DFT results

With PBE+rVV10L, we obtain for TaNbN (space group P4/nmm) (remark: doubtful: it includes the strain energy of another functional's geometry) a formation enthalpy of -0.8 eV per atom.
With r2SCAN, we obtain for α-potassium hydrogen difluoride(100) surface (13.7 Å slab) an electron affinity of 0.8 eV.
With PBE, we obtain for Fe3Co2Ni(010) surface (space group Cmmm) (17.5 Å slab) a surface energy γ of 2.3 J/m^2.
Calculations on Hf2Ta2NbC5 (space group R-3m) with r2SCAN yield a formation enthalpy of -0.9 eV per atom.
With PBE, we obtain for monoclinic silver(I) carbonate a unit-cell edge length a of 3.351 Å, a cell parameter along the b axis of 9.747 Å, a c-axis lattice parameter of 5.061 Å, a volumetric mass density of 5.595 g/cm^3, an average nearest-neighbour interatomic distance of 1.604 Å and a β angle of the conventional unit cell of 98.00 deg. Experiment gives Ag2CO3 (P21/m) a = 4.852, b = 9.549, c = 3.254 Å (295 K, synchrotron X-ray powder diffraction, on the paper's own axes) and a density of 6077 kg/m³ (298 K).
Calculations on a sheet of BiSb3Se2Te4 (space group Cm) (2 layers) with HSE06 (remark: doubtful) yield an ionization energy of 4.9 eV.
With PBEsol, we obtain for a neutral C-site vacancy in 2H-silicon carbide (cell size N_atoms = 48) a net spin magnetic moment per cell of 2 μ_B and a maximum spin magnetic moment on a single atom of 0.097 μ_B.
With HSE06, we obtain for NaPO2 (space group Imm2) a calculated band gap E_g of 3.2 eV.
Calculations on SnO2 (space group P6222) with PBE (remark: doubtful: it includes the strain energy of another functional's geometry) yield a formation enthalpy of -1.3 eV per atom. Measurements on SnO2 (P42/mnm) find a formation enthalpy of -577.6 kJ/mol (298 K).
With PBE, we obtain for SiGe3N4O2 (space group P1) a formation enthalpy of -0.8 eV per atom.
Calculations on CsLiBrCl (space group P4/nmm) with HSE06+D3(BJ) (remark: doubtful: it includes the strain energy of another functional's geometry) yield a formation energy referenced to the P4/nmm phases of CsLiBr2 and CsLiCl2 of 10.86 meV/atom.
Calculations on the (010) surface of CrFeTe2 (space group Imm2) (5.7 Å film) with PBE yield a surface energy γ of 0.7 J/m^2.
With PET-MAD-S 1.6 (machine-learned potential), we obtain for the (10-10) surface of In6SbAs2P3 (space group P31m) (13.0 Å film) a surface energy γ of 0.5 J/m^2.
Calculations on a neutral Si-site vacancy in cobalt(II) orthosilicate (space group Fd-3m) (cell size N_atoms = 28) with PBE yield a density of electronic states g(E) within roughly 0.4 eV on either side of the Fermi level of 0.386 states/eV per atom, a spin polarization near the Fermi level of -50.75 %, a net spin magnetic moment per cell of 12.01 μ_B and a maximum spin magnetic moment on a single atom of 2.512 μ_B.
Calculations on a neutral Ni antisite on the Pd site in PdNiGe (space group P4/nmm) (24 atoms per supercell, pure elements as reference) with PW91 (remark: doubtful: it includes the strain energy of another functional's geometry) yield a formation energy E_f of 0.5 eV.
Calculations on Mg3Cu3Ag2 (space group C222) with LDA yield a cell volume per atom of 15 Å³/atom.
With PBE, we obtain for Cd2PI(11-20) surface (space group P3m1) (8.7 Å slab) a calculated band gap E_g of 1.3 eV.
With PET-OMat-S (machine-learned potential), we obtain for FePtNi (space group P3m1) (remark: without LO-TO splitting) a highest-frequency Γ mode without LO–TO splitting of 278 cm-1.
With SevenNet-l3i5+D3(BJ) (machine-learned potential), we obtain for Sb2STe2 (space group R3m) a lowest Γ-point phonon frequency excluding acoustic modes (imaginary reported as negative) of 47.47 cm-1.
With r2SCAN, we obtain for chalcopyrite zinc tin antimonide(110) surface (8.9 Å slab) an average nearest-neighbour interatomic distance of 2.681 Å, an extent of the slab's atomic coordinates along the surface normal of 7.294 Å and a shortest interatomic distance d_min of 2.612 Å.
Calculations on potassium antimonide(0001) surface (space group P63/mmc) (5.3 Å slab) with PBEsol yield an electron affinity of 1.8 eV. When K3Sb (hexagonal, P63/mmc) is measured, the electron affinity is 1.6 eV (n-type photocathode).
Calculations on Nb3C2N (space group P6322) with WC yield a density of electronic states g(E) within roughly 0.4 eV on either side of the Fermi level of 0.439 states/eV per atom.
Calculations on a neutral Al-site vacancy in w-aluminum nitride ((0001)-oriented, in-plane biaxial strain of -1.5%, supercell size 36 atoms) with PBE (remark: doubtful) yield a net spin magnetic moment per cell of 3.001 μ_B.
Calculations on monoclinic Nb6C5(110) surface (9.1 Å slab) with PET-OMAD-S (machine-learned potential) yield a surface energy γ of 2.8 J/m^2.